Calculations on Ag₅PS₄Cl₂ (Amm2, #38) (+1.6% (010) biaxial strain, out-of-plane dimension fixed) with DFT (PBE) yield a hole effective mass (harmonic mean over directions) of 1.491 m0, an energy relative to the unstrained structure of 2.561 meV/atom and a ⟨σ_∥⟩ (tension positive) of 1.217 GPa. Calculations on WMoC (I4̄m2, #119) (-1.6% uniaxial deformation along [110]) with DFT (PBEsol) yield a computed band gap of 0.00 eV. Measurements on Ga0.25Al0.75N (alloy, wurtzite, P63mc) find a band gap of 5.25 eV (film, 300 K, deep-UV photoluminescence). With DFT (PBEsol), we obtain for ordered Ga₀.₂₅Al₀.₇₅N (Pm, #6) (Pm ordering, 38% unlike pairs) a computed band gap of 3.47 eV. Calculations on In2AlAs2Sb (Imm2) (-1% uniaxial strain along [001]) with PBE0@PBE yield a computed lowest direct band-gap energy E_dir of 1.367 eV. Calculations on Sn4S3Se2Te3 (Pm) (-3.6% uniaxial strain along [010]) with optB86b-vdW yield a N(E) within ~0.4 eV of E_F of 0.330 states/eV per atom. Calculations on B₅P₃As₂ (R3m, #160) with DFT (PBEsol) yield a ΔH_f of -0.25 eV per atom. With DFT (PBE), we obtain for ZrTi₂VSi₄ (Pmmm, #47) (at 10 GPa) a N(E) within ~0.2 eV of E_F of 0.555 states/eV per atom. Calculations on YGaO₃ (P6₃/mmc, #194) with DFT (PBEsol) yield a hole effective mass (harmonic mean over directions) of 1.128 m0, a G_Hill of 76.27 GPa, a modulus of elasticity (Hill average) of 200.8 GPa, a c11 of 266.1 GPa and a c12 of 130.4 GPa. With revPBE, we obtain for WBC (P-6m2) a computed band gap of 0.00 eV. In the lab, Ga0.75Al0.25As (alloy, F-43m) shows a band gap of 1.81 eV (film, 300 K, direct, reflectivity). Calculations on Ga3AlAs4 (Amm2) (-3% uniaxial strain along [001]) with HSE06@PBE yield a computed lowest direct band-gap energy E_dir of 1.031 eV. Calculations on PtMoSe₄ (P2/m, #10) with r2SCAN meta-GGA yield a N(E) within ~0.2 eV of E_F of 0.552 states/eV per atom. Calculations on D019 V₃Sn with r2SCAN meta-GGA yield a N(E) within ~0.2 eV of E_F of 1.142 states/eV per atom. In the lab, Fe (Im-3m) shows a C12 of 146.5 GPa (bcc, extrapolated to 0 K), a C44 of 116 GPa (α (ferrite), single crystal), an ordered moment of 2.2 μB (for Fe, polarized neutron diffraction), a Poisson's ratio of 0.293 (293 K), a longitudinal speed of sound of 6.064 km/s (298 K) and a transverse speed of sound of 3226 m/s (bcc, polycrystal). With DFT-LDA, we obtain for ferrite (Fe) a c12 of 199.4 GPa, a c44 of 152.6 GPa, a maximum local spin moment of 1.917 Bohr magnetons, a Poisson's ratio (Voigt–Reuss–Hill average) of 0.298, a polycrystalline longitudinal sound velocity of 6.797 km s⁻¹ and a transverse wave speed c_T in a polycrystalline solid of 3.648 km s⁻¹. Calculations on Zn₂SnSiO₆ (R3, #146) (+1% (0001) biaxial strain) with HSE06@PBE yield a computed band gap of 3.71 eV. With DFT-LDA, we obtain for AlSn (P6̄m2, #187) (-4.5% uniaxial deformation along [0001]) (remark: without LO-TO splitting) a highest-frequency Γ mode without LO–TO splitting of 244 1/cm. Calculations on K₂AgInCl₆ (Fm3̄m, #225) with DFT-LDA yield a computed lowest direct band-gap energy E_dir of 0.587 eV.